NaCuI₂O₆ (Pc) was studied in MACE-MPA-0 (machine-learned potential), where its shear modulus (Hill average) equals 9.80 GPa, its Young's modulus (Hill average) equals 25.10 GPa, its Poisson's ratio (Hill average) equals 0.280, its longitudinal speed of sound in a polycrystal equals 2.909 km/s, its transverse speed of sound in a polycrystal equals 1.608 km/s and its elastic Debye temperature equals 199.5 K. Sc₃C₂I (P3̄m1) was studied in GGA-PBE, where its density equals 4.611 g/cm³, its mean distance to the nearest neighbour equals 2.439 Å, its lattice constant a equals 3.507 Å, its lattice constant c equals 9.666 Å and its mean distance from the Sc site to its first shell of neighbours equals 2.368 Å. Within HSE06@PBE, In₅AlP₆ (Cm) (-3% uniaxial deformation along [001], cell otherwise fixed) is found to have a theoretical band gap of 1.8 eV. Within SevenNet-0 (machine-learned potential), HfZrNb2O8 (C222) is found to have a lowest optical phonon at the zone centre (negative if imaginary) of 51.14 cm⁻¹. inverse Heusler Fe₂NiSi was studied in GGA-PBEsol, where its density of states within about 0.2 eV of the Fermi level equals 0.992 states/eV per atom, its mean Fermi velocity equals 2.784 10⁵ m/s, its spin polarisation near the Fermi level equals -49.99 % and its largest spin moment on one atom equals 2.475 μB. Within Stillinger-Weber (force field), a 2D sheet of ordered MoS₀.₅Se₁.₅ (ε = +3% along the shortest lattice translation, zero transverse strain) is found to have an energy relative to the unstrained cell of 8.669 meV/atom and a uniaxial stress, positive in tension of 2.929 N/m. In the lab, unstrained InP (F-43m) shows a volume of 25.03 Å³/atom (diffraction). Within PBE+D3(BJ), zinc-blende indium monophosphide (uniaxial strain ∥ [001]: +0.8%) is found to have a volume of 26 Å³/atom. Within GGA-PBE, NiAs-type chromium monoantimonide (P6₃/mmc) (AFM, alternating (101̄0) planes) (remark: doubtful: it includes the strain energy of another functional's geometry) is found to have an energy relative to the ferromagnetic start of 85.14 meV per Cr atom. Within PW91, Co₃NiSi₈ (R3̄m) (pressure: 10 GPa) is found to have a volume of 12 Å³/atom. Ba₂CaHf₃O₉ (Amm2) was studied in HSE06@PBE, where its theoretical band gap equals 5.4 eV. Ti5C2N3 (I4/mmm) (-3% uniaxial strain along [001]) was studied in GGA-PBE, where its volume equals 10 Å³/atom. MgGe₂PbO₅ (P3m1) was studied in DFT-LDA (remark: doubtful: the gap is so narrow that the bands may be crossed or inverted), where its theoretical band gap equals 0.1 eV. HfTaC₂ (P4̄m2) was studied in GGA-PBEsol, where its volume equals 15 Å³/atom. NiZnVO₄ (Cmcm) was studied in r²SCAN, where its net moment equals 0.0 μB/atom. In the lab, VMn2Al (Fm-3m) shows a = 5.874 Å (L21, 298 K). Within GGA-PBEsol, Heusler VMn2Al (Fm-3m) (remark: doubtful) is found to have a density of 6.590 g/cm³, a mean distance to the nearest neighbour of 2.486 Å, a lattice constant a of 5.742 Å and a mean distance from the Mn site to its 8 nearest neighbours of 2.486 Å. zirconium(III) nitride (P6₃/mmc) was studied in r²SCAN (remark: doubtful), where its mean Fermi velocity equals 4.882 10⁵ m/s. Ge3Sb2Se3Te3 (C2/m) was studied in SevenNet-0 (machine-learned potential) (remark: without LO-TO splitting), where its top optical phonon equals 182 cm-1. Within MACE-MPA-0+D3(BJ) (machine-learned potential), HfPtS4 (P2/m) (-2% uniaxial strain along [100]) is found to have an energy relative to the unstrained cell of 1.190 meV/atom and a uniaxial stress, positive in tension of -0.926 GPa. Si₃Sb₄ (P31c) was studied in RPBE+D3 (remark: doubtful: it includes the strain energy of another functional's geometry), where its energy of formation equals 0.3 eV/atom. In₂GaAs₃ (P3m1) was studied in DFT-LDA, where its bulk modulus equals 63 GPa. RuCuAl₄ (Cmmm) was studied in LDA+SOC, where its density of states within about 0.2 eV of the Fermi level equals 0.314 states/eV per atom. Hf4Si3Ge (P2/m) was studied in PET-OMat-S (machine-learned potential), where its volume equals 18 Å³/atom. Within DFT-LDA, magnesium hafnate (P4mm) is found to have a lattice constant a of 3.930 Å, a lattice constant c of 4.244 Å, a density of 6.355 g/cm³ and a mean distance to the nearest neighbour of 1.998 Å. When CdS (P63mc) is measured, the hole mass is 0.8 m_e (300 K). Within DFT-LDA, wurtzite cadmium monosulfide (P6₃mc) is found to have a hole mass (harmonic mean over directions) of 0.299 m_e. ordered Sn₀.₅Si₀.₅O₂ (Cmmm) ((001) biaxial strain, ε = -0.75%) was studied in GGA-PBEsol (remark: without LO-TO splitting), where its top optical phonon equals 842 cm-1. Ba₂AuSbS₄ (Pmmm) (pressure: 1.5 GPa) was studied in r2SCAN+D3(BJ) (remark: doubtful), where its density of states within about 0.2 eV of the Fermi level equals 0.281 states/eV per atom. AgAl₃ (P4/mmm) was studied in PW91, where its theoretical band gap equals 0.0 eV. Within GGA-PBEsol, Hf₂TiMoO₈ (P2) is found to have a density of states within about 0.4 eV of the Fermi level of 0.314 states/eV per atom, a spin polarisation near the Fermi level of 81.89 % and a largest spin moment on one atom of 1.440 μB. A 2D sheet of HfSnSeS₃ (uniaxial Δa/a_0 = +2%, with a the shortest lattice vector) was studied in HSE, where its theoretical band gap equals 0.9 eV. Within PBE0@PBE, AlB₃N₄ (C2/m) ((001) biaxial strain, ε = -0.5%) (remark: doubtful: the cell may not be fully relaxed) is found to have a theoretical smallest direct gap of 4.839 eV. In experiments on LuPO4 (I41/amd), the density is 6.5 g/cm³ (single crystal, Ce-activated) and a = 6.792, c = 5.954 Å (diffraction). Within GGA-PBE, zircon-type lutetium(III) phosphate is found to have a density of 6.312 g/cm³, a mean distance to the nearest neighbour of 1.678 Å, a lattice constant a of 6.883 Å, a lattice constant c of 5.997 Å and a mean distance from the Lu site to its 8 nearest neighbours of 2.323 Å. As measured, ZrSe2 (P-3m1) has a band gap of 1.18 eV. Within DFT-LDA, zirconium(IV) selenide (P4₂/nmc) is found to have a theoretical band gap of 0.3 eV.